{"formula": "hexagonal LuIr3B2", "sg": "P6/mmm, No. 191", "xc": "r²SCAN", "mass density [g/cm³]": 16.26, "mean nearest-neighbor separation [angstrom]": 2.354, "a-axis lattice constant [angstrom]": 5.420, "cell parameter along the c axis [angstrom]": 3.104, "avg. NN distance at the Lu site (20 neighbors) [angstrom]": 3.123}
{"formula": "rhombohedral Ti3NbC2", "sg": "R-3m, No. 166", "xc": "GGA-PBEsol", "mass density [g/cm³]": 5.504, "mean nearest-neighbor separation [angstrom]": 2.108, "a-axis lattice constant [angstrom]": 6.149, "cell parameter along the c axis [angstrom]": 14.40, "avg. NN distance at the Nb site (3 neighbors) [angstrom]": 2.129}
{"formula": "Zn2OS", "sg": "Cm", "xc": "r²SCAN", "mass density [g/cm³]": 4.879, "mean nearest-neighbor separation [angstrom]": 2.063, "a-axis lattice constant [angstrom]": 11.65, "unit-cell parameter b [angstrom]": 3.541, "cell parameter along the c axis [angstrom]": 6.024, "lattice parameter β (conventional cell) [degrees]": 101.6}
{"formula": "rhombohedral B12SiC", "sg": "R3m, No. 160", "xc": "r²SCAN", "mass density [g/cm³]": 2.517, "mean nearest-neighbor separation [angstrom]": 1.701, "a-axis lattice constant [angstrom]": 5.666, "cell parameter along the c axis [angstrom]": 12.09, "C–neighbour distance averaged over the 3 closest atoms [angstrom]": 1.625, "Si–neighbour distance averaged over the 3 closest atoms [angstrom]": 1.975}
{"formula": "tetragonal CuZn2WAs4", "sg": "I-42m, No. 121", "xc": "r²SCAN", "mass density [g/cm³]": 6.348, "mean nearest-neighbor separation [angstrom]": 2.410, "a-axis lattice constant [angstrom]": 5.666, "cell parameter along the c axis [angstrom]": 11.04, "avg. NN distance at the Cu site (4 neighbors) [angstrom]": 2.402}
{"formula": "MgGa2SiN4", "sg": "Pmm2", "xc": "r²SCAN", "mass density [g/cm³]": 4.646, "mean nearest-neighbor separation [angstrom]": 1.825, "a-axis lattice constant [angstrom]": 3.119, "unit-cell parameter b [angstrom]": 6.444, "cell parameter along the c axis [angstrom]": 4.408, "avg. NN distance at the Si site (4 neighbors) [angstrom]": 1.784}
{"formula": "L12 PtNi3", "sg": "Pm-3m", "case": "+0.5% biaxial strain in the (001) plane", "xc": "r²SCAN", "mass density [g/cm³]": 12.90, "mean nearest-neighbor separation [angstrom]": 2.561, "minimum first-shell coordination distance d_min of Pt [angstrom]": 2.561, "distance from platinum to the furthest atom in its first coordination sphere [angstrom]": 2.574, "out-of-plane strain normal to (001) [%]": -0.538}
{"formula": "tetragonal Ga2SbTe4", "sg": "I4/m, No. 87", "xc": "r²SCAN", "mass density [g/cm³]": 5.567, "mean nearest-neighbor separation [angstrom]": 2.712, "a-axis lattice constant [angstrom]": 8.211, "cell parameter along the c axis [angstrom]": 6.827, "avg. NN distance at the Te site (2 neighbors) [angstrom]": 2.651}
{"formula": "rhombohedral Sr2LaTaO6", "sg": "R-3, No. 148", "xc": "HSE06", "mass density [g/cm³]": 6.460, "mean nearest-neighbor separation [angstrom]": 2.136, "a-axis lattice constant [angstrom]": 6.051, "cell parameter along the c axis [angstrom]": 14.38, "avg. NN distance at the Sr site (3 neighbors) [angstrom]": 2.492}
{"formula": "orthorhombic Y4PSb3", "sg": "Cmmm, No. 65", "xc": "r²SCAN", "mass density [g/cm³]": 5.551, "mean nearest-neighbor separation [angstrom]": 2.991, "a-axis lattice constant [angstrom]": 8.632, "unit-cell parameter b [angstrom]": 12.17, "cell parameter along the c axis [angstrom]": 4.283, "avg. NN distance at the Y site (6 neighbors) [angstrom]": 3.042}
{"formula": "tetragonal TaTiSi2As2", "sg": "P4mm, No. 99", "xc": "r²SCAN", "mass density [g/cm³]": 7.588, "mean nearest-neighbor separation [angstrom]": 2.597, "a-axis lattice constant [angstrom]": 3.480, "cell parameter along the c axis [angstrom]": 7.858, "avg. NN distance at the Ti site (9 neighbors) [angstrom]": 2.663}
{"formula": "tetragonal KMg2GaO4", "sg": "I-42m, No. 121", "xc": "HSE06", "mass density [g/cm³]": 3.494, "mean nearest-neighbor separation [angstrom]": 1.979, "a-axis lattice constant [angstrom]": 5.161, "cell parameter along the c axis [angstrom]": 7.903, "avg. NN distance at the K site (4 neighbors) [angstrom]": 2.491}
{"formula": "cubic ScNiCoIn", "sg": "F-43m, No. 216", "xc": "r²SCAN", "mass density [g/cm³]": 7.564, "mean nearest-neighbor separation [angstrom]": 2.704, "a-axis lattice constant [angstrom]": 6.245, "avg. NN distance at the Ni site (8 neighbors) [angstrom]": 2.704}
{"formula": "orthorhombic silicon(IV) sulfide", "sg": "Ibam, No. 72", "xc": "r2SCAN+D3(BJ)", "mass density [g/cm³]": 2.114, "mean nearest-neighbor separation [angstrom]": 2.128, "a-axis lattice constant [angstrom]": 5.485, "unit-cell parameter b [angstrom]": 9.580, "cell parameter along the c axis [angstrom]": 5.512, "shortest interatomic distance involving Si [angstrom]": 2.128, "experiment": "density = 2.02 g/cm³ (orthorhombic), a = 5.564 Å (structure determination, on the paper's own axes)"}
{"formula": "hexagonal TaRhPt", "sg": "P63/mmc, No. 194", "xc": "r²SCAN", "mass density [g/cm³]": 17.07, "mean nearest-neighbor separation [angstrom]": 2.618, "a-axis lattice constant [angstrom]": 4.452, "cell parameter along the c axis [angstrom]": 5.429, "avg. NN distance at the Ta site (11 neighbors) [angstrom]": 2.780}
{"formula": "tetragonal MnV3P2", "sg": "I4mm, No. 107", "xc": "r²SCAN", "mass density [g/cm³]": 5.793, "mean nearest-neighbor separation [angstrom]": 2.393, "a-axis lattice constant [angstrom]": 3.478, "cell parameter along the c axis [angstrom]": 12.78, "avg. NN distance at the Mn site (5 neighbors) [angstrom]": 2.482}
{"formula": "monoclinic Ti8Zn3Pt", "sg": "C2/m, No. 12", "xc": "r²SCAN", "mass density [g/cm³]": 6.686, "mean nearest-neighbor separation [angstrom]": 2.738, "a-axis lattice constant [angstrom]": 8.567, "unit-cell parameter b [angstrom]": 8.567, "cell parameter along the c axis [angstrom]": 5.658, "lattice parameter β (conventional cell) [degrees]": 112.2}
{"formula": "tetragonal NiZnF4", "sg": "I-4, No. 82", "xc": "GGA-PBEsol", "mass density [g/cm³]": 3.208, "mean nearest-neighbor separation [angstrom]": 1.892, "a-axis lattice constant [angstrom]": 6.013, "cell parameter along the c axis [angstrom]": 5.729, "avg. NN distance at the Ni site (4 neighbors) [angstrom]": 1.889}
{"formula": "BeCd3S4", "sg": "P-43m", "case": "+0.5% biaxial strain in the (001) plane", "xc": "r²SCAN", "mass density [g/cm³]": 4.435, "mean nearest-neighbor separation [angstrom]": 2.301, "minimum first-shell coordination distance d_min of Cd [angstrom]": 2.539, "distance from cadmium to the furthest atom in its first coordination sphere [angstrom]": 2.542, "out-of-plane strain normal to (001) [%]": -0.659}
{"formula": "CaZr2Pt3", "sg": "P4/mmm", "xc": "r²SCAN", "mass density [g/cm³]": 11.14, "mean nearest-neighbor separation [angstrom]": 2.867, "a-axis lattice constant [angstrom]": 3.407, "cell parameter along the c axis [angstrom]": 10.37, "avg. NN distance at the Zr site (8 neighbors) [angstrom]": 2.845}
{"formula": "Mg3ZnSe4", "sg": "Amm2", "xc": "r²SCAN", "mass density [g/cm³]": 3.556, "mean nearest-neighbor separation [angstrom]": 2.513, "a-axis lattice constant [angstrom]": 4.201, "unit-cell parameter b [angstrom]": 10.14, "cell parameter along the c axis [angstrom]": 9.958, "Mg–neighbour distance averaged over the 4 closest atoms [angstrom]": 2.566}
{"formula": "orthorhombic Pb2Se3S", "sg": "Fmm2, No. 42", "xc": "r²SCAN", "mass density [g/cm³]": 7.154, "mean nearest-neighbor separation [angstrom]": 2.587, "a-axis lattice constant [angstrom]": 7.742, "unit-cell parameter b [angstrom]": 9.050, "cell parameter along the c axis [angstrom]": 9.054, "mean Se NN distance [angstrom]": 2.326}
{"formula": "hexagonal Be2Ta", "sg": "P6/mmm, No. 191", "xc": "r²SCAN", "mass density [g/cm³]": 9.694, "mean nearest-neighbor separation [angstrom]": 2.256, "a-axis lattice constant [angstrom]": 3.632, "cell parameter along the c axis [angstrom]": 2.984, "avg. NN distance at the Ta site (12 neighbors) [angstrom]": 2.573, "experiment": "Be2Ta (Fd-3m): density = 8.95 g/cm³ (given as specific gravity)"}
{"formula": "trigonal In3Ga2AlSb6", "sg": "P3m1, No. 156", "xc": "r²SCAN", "mass density [g/cm³]": 5.353, "mean nearest-neighbor separation [angstrom]": 2.728, "a-axis lattice constant [angstrom]": 4.476, "cell parameter along the c axis [angstrom]": 22.20, "avg. NN distance at the Sb site (4 neighbors) [angstrom]": 2.754}
{"formula": "tetragonal ScAgS2", "sg": "P-421m, No. 113", "xc": "r²SCAN", "mass density [g/cm³]": 4.653, "mean nearest-neighbor separation [angstrom]": 2.551, "a-axis lattice constant [angstrom]": 6.359, "cell parameter along the c axis [angstrom]": 3.829, "avg. NN distance at the S site (5 neighbors) [angstrom]": 2.605}
{"formula": "tetragonal PdAuAgGa", "sg": "I-4m2, No. 119", "xc": "r²SCAN", "mass density [g/cm³]": 12.47, "mean nearest-neighbor separation [angstrom]": 2.808, "a-axis lattice constant [angstrom]": 4.066, "cell parameter along the c axis [angstrom]": 7.751, "avg. NN distance at the Ga site (12 neighbors) [angstrom]": 2.831}
{"formula": "monoclinic CdPb3Sn2Se4Te2", "sg": "C2, No. 5", "xc": "r²SCAN", "mass density [g/cm³]": 7.199, "mean nearest-neighbor separation [angstrom]": 2.931, "a-axis lattice constant [angstrom]": 7.612, "unit-cell parameter b [angstrom]": 12.99, "cell parameter along the c axis [angstrom]": 7.646, "lattice parameter β (conventional cell) [degrees]": 109.7}
{"formula": "tetragonal TiNbMn2", "sg": "P4/mmm, No. 123", "xc": "r²SCAN", "mass density [g/cm³]": 7.581, "mean nearest-neighbor separation [angstrom]": 2.610, "a-axis lattice constant [angstrom]": 3.018, "cell parameter along the c axis [angstrom]": 6.027, "avg. NN distance at the Ti site (8 neighbors) [angstrom]": 2.608}
{"formula": "hexagonal Hf4AgN2S", "sg": "P-6m2, No. 187", "xc": "r²SCAN", "mass density [g/cm³]": 12.07, "mean nearest-neighbor separation [angstrom]": 2.382, "a-axis lattice constant [angstrom]": 3.270, "cell parameter along the c axis [angstrom]": 13.10, "avg. NN distance at the Ag site (6 neighbors) [angstrom]": 2.970}
{"formula": "tetragonal Ti2NbWN2", "sg": "P4mm, No. 99", "xc": "r²SCAN", "mass density [g/cm³]": 8.998, "mean nearest-neighbor separation [angstrom]": 2.154, "a-axis lattice constant [angstrom]": 3.068, "cell parameter along the c axis [angstrom]": 7.853, "avg. NN distance at the Nb site (5 neighbors) [angstrom]": 2.199}
{"formula": "triclinic MgCdZnS3", "sg": "P1, No. 1", "xc": "GGA-PBEsol", "mass density [g/cm³]": 3.748, "mean nearest-neighbor separation [angstrom]": 2.376, "a-axis lattice constant [angstrom]": 6.846, "unit-cell parameter b [angstrom]": 6.859, "cell parameter along the c axis [angstrom]": 6.874, "avg. NN distance at the S site (4 neighbors) [angstrom]": 2.430}
{"formula": "LaInF6", "sg": "Fm-3m", "case": "+2% biaxial strain in the (001) plane", "xc": "r²SCAN", "mass density [g/cm³]": 3.441, "mean nearest-neighbor separation [angstrom]": 2.122, "minimum first-shell coordination distance d_min of F [angstrom]": 2.071, "distance from fluorine to the furthest atom in its first coordination sphere [angstrom]": 2.384, "out-of-plane strain normal to (001) [%]": -0.359}